Computed values

DFT-PBEsol predicts that ZnHfN2 (I41/amd) has a calculated smallest valence-to-conduction band gap at the same k-point of 1.689 eV.
PBE0 gives CdGeP2 chalcopyrite (ε_biax = -1% in the (001) plane) a calculated smallest valence-to-conduction band gap at the same k-point of 2.431 eV, an E(ε) − E(0) of 1.500 meV/atom and an average of the two in-plane principal stresses (tension taken as positive) of -1.084 GPa. Measurements on unstrained CdGeP2 (chalcopyrite, I-42d) find a band gap of 1.8 eV (298 K).
DFT-PBEsol gives c-Zr3N4 (ε_biax = +2% in the (001) plane) a calculated smallest valence-to-conduction band gap at the same k-point of 0.439 eV. When unstrained Zr3N4 (cubic Th3P4 type, I-43d) is measured, the band gap is 1.6 eV (direct; spectroscopy combined with theory, soft X-ray spectroscopy).
DFT-HSE06 predicts that Mg6ZnO7 (R-3m) (at 2 GPa) has a calculated smallest valence-to-conduction band gap at the same k-point of 5.492 eV.
DFT-HSE06 predicts that CsRb2As (Fm-3m, #225) has a calculated smallest valence-to-conduction band gap at the same k-point of 1.359 eV.
DFT-PBEsol gives ordered Mg0.25Cd0.5Hg0.25Se (P3m1, #156) (constrained to the MgCd2HgS4 lattice) a calculated smallest valence-to-conduction band gap at the same k-point of 0.494 eV.
DFT-HSE06 predicts that GePtO4 (Cmmm, #65) has a calculated smallest valence-to-conduction band gap at the same k-point of 1.218 eV.
LC-ωPBE predicts that ZnGa2Se4 (I-42m) (on the lattice of ZnIn2Se4) has a calculated smallest valence-to-conduction band gap at the same k-point of 5.963 eV. Experimentally, unstrained ZnGa2Se4 (defective stannite, I-42m) has a band gap of 2.32 eV (single crystal, 298 K, optical absorption).
RS-DDH predicts that Sn2TiS5Se (Cm) has a calculated smallest valence-to-conduction band gap at the same k-point of 1.201 eV.
HSE12 predicts that YInN2 (I-42d, #122) has a calculated smallest valence-to-conduction band gap at the same k-point of 2.984 eV.
DD-RSH-CAM+SOC gives K2Tl3InBr6 (C2, #5) a calculated smallest valence-to-conduction band gap at the same k-point of 3.838 eV.
DFT (LDA) gives ordered MgSe0.5Te0.5 (R-3m, #166) a calculated smallest valence-to-conduction band gap at the same k-point of 1.322 eV.